Computed values

ScCu2 in I4/mmm, +1.6% biaxial strain in the (001) plane, other dimensions held by PET-MAD-S 1.6 (machine-learned potential) (remark: without LO-TO splitting) → highest zone-center phonon 245 cm-1
Ge3Hf3N8 in P-6, (0001) biaxial strain, ε = -1% by HSE06 → calculated smallest direct gap 2.828 eV
TaNbO5 in Pmc21 by GGA-PBE (remark: doubtful) → electron effective mass 0.64 m_e
ordered Ge0.1Si0.9 in R3m, (0001) biaxial strain, ε = -1.5% by AM05 → calculated band gap 0.38 eV
wurtzite CuI in P63mc, +2% uniaxial strain along [0001] by GGA-PBE → volume 28.4 Å³/atom [experiment: unstrained CuI (P63mc): volume = 28.51 Å³/atom (diffraction)]
Sn7Si5 in P3m1, (0001) biaxial strain, ε = -3% by PET-OMAD-S (machine-learned potential) → energy relative to the unstrained cell 16.03 meV/atom, mean in-plane stress, positive in tension -3.102 GPa
ordered Hf0.5Zr0.5O2 in P-4m2, (001) in-plane biaxial strain of +2%, no out-of-plane cell relaxation by HSE06@PBE → calculated band gap 5.96 eV
ordered Al0.5In1.5O3 in R32, R3 ordered phase, 38% dissimilar pairs by LDA → energy relative to the R3 order with 50% unlike pairs 4.490 meV/atom
MgAl2S2Se2 in R-3m, (0001) in-plane biaxial strain of -2.4%, no out-of-plane cell relaxation by PBE+D3(BJ) → mean distance to the nearest neighbour 2.284 Å, shortest distance from Mg to its first shell of neighbours 2.525 Å, longest distance from Mg to its first shell of neighbours 2.525 Å
BaFe2TiO6 in R3 by PBE+U → calculated smallest direct gap 1.864 eV
PbTiO2S in Amm2 by GGA-PBE → longest distance from Ti to its first shell of neighbours 1.782 Å
Sr2TiMnO6 in P4/mmm, (001) biaxial strain, ε = +1.6% by HSE06 (remark: not the ground state) → magnetic moment 0.31 μB/atom
ordered Cd0.5Zn0.5O in P3m1, (0001) biaxial strain, ε = +1.2% by PET-OMAD-S (machine-learned potential) → lowest optical phonon at the zone centre (negative if imaginary) 67.35 cm⁻¹
In3Ga3Se4Te2, 2D sheet by HSE06@PBE → ionization potential 6.08 eV
PdCd3 in Pm-3m by r2SCAN+rVV10 (remark: doubtful) → mean Fermi velocity 12.82 10⁵ m/s
Sc2InN3 in C2/c by optB88-vdW (remark: doubtful: it includes the strain energy of another functional's geometry) → formation energy -1.41 eV/atom